Computed values

Q: What does r2SCAN+rVV10 give for ZrSiTe (P4/nmm)?
A: The shear modulus of elasticity is 43.3 GPa, the Young's modulus of elasticity is 102 GPa, the Poisson's ratio is 0.18, the ρ_calc is 6.12 g/cc, the B is 36.0 GPa and the A^U is 3.6.
Experiment gives it a density of 6.309 g/cm³ (tetragonal, X-ray density from lattice parameters) and a bulk modulus of 40.9 GPa (single crystal, high-pressure single-crystal X-ray diffraction).

Q: What does r2SCAN+U give for Ce4CIBr4 (C2/m)?
A: The magnetization M is 0.18 μB/atom.

Q: What does r2SCAN give for LiCs2AsO4 (Cmc2_1)?
A: The calculated minimum direct energy gap is 4.78 eV.

Q: What does r2SCAN give for Bi2Gd2O7 (Fd-3m)?
A: The net magnetization is 0.94 T and the DOS spin polarization at EF is -48 %.